DFT results

According to HSE, CdP2Sn chalcopyrite has an ε∞ of 9.76. Experimentally, it has an electronic permittivity of 10 (chalcopyrite, 300 K, unpolarized, infrared).
At the r²SCANh level, orthorhombic Ru2Si3 shows a unit cell dimension a of 11.042 Å, a lattice constant b of 8.913 Å and a unit cell dimension c of 5.517 Å. In the lab, it shows a = 10.991, b = 8.905, c = 5.495 Å (diffraction, on the paper's own axes).